DFT results

| crystal | symmetry | system | theory | remark | volume [Å³ per atom] | measured |
|---|---|---|---|---|---|---|
| Zr3Co2Cu | P4/mmm, No. 123 | -0.5% biaxial strain in the (001) plane | EAM (force field) | - | 16 | - |
| CaSrSc4O8 | P-31m | - | rigid-ion Morse (force field) | - | 17 | - |
| Ti3Mo2Cu | P-3m1, No. 164 | - | DFT-PBEsol | - | 15 | - |
| Co4Al3Si | P4/mmm, No. 123 | at 10 GPa | DFT-PBEsol | - | 11 | - |
| TaSn2Pt2Se10 | P-3m1, No. 164 | -0.8% uniaxial strain along [1-100] | rVV10 | - | 24 | - |
| Rh2Ni3 | Immm, No. 71 | +0.75% biaxial strain in the (001) plane | DFT-PBEsol | - | 12 | - |
| MnFe2SiGe | Pm, No. 6 | - | DFT-r2SCAN | - | 13 | - |
| Sc4BSb2 | I4/mmm | - | revTPSS | - | 22 | - |
| Fe2Pt3Co7 | C2/m | - | DFT-r2SCAN | - | 12 | - |
| Sr2CuGa | R3m, No. 160 | - | PET-OMat-S (machine-learned potential) | - | 34 | - |
| AgInSe2 | P4_2/m, No. 84 | -0.5% uniaxial strain along [100] | DFT-PBEsol | - | 32 | unstrained AgInSe2 (I-42d): volume = 27.27 Å³/atom (diffraction) |
| ZrNbSiGe | Pmmm, No. 47 | - | DFT-r2SCAN | - | 17 | - |
| Ca2AuGe2 | C2/m, No. 12 | - | MACE-MPA-0 (machine-learned potential) | - | 23 | - |
| ScInGaAlO6 | R3, No. 146 | - | DFT-HSE06 | doubtful: the cell isn't fully relaxed | 10 | - |
| Al3Mo2Cu | P4/mmm, No. 123 | -2% biaxial strain in the (001) plane | DFT-PBEsol | - | 14 | - |
| Ta4Pd | I4/m, No. 87 | - | DFT-r2SCAN | - | 17 | - |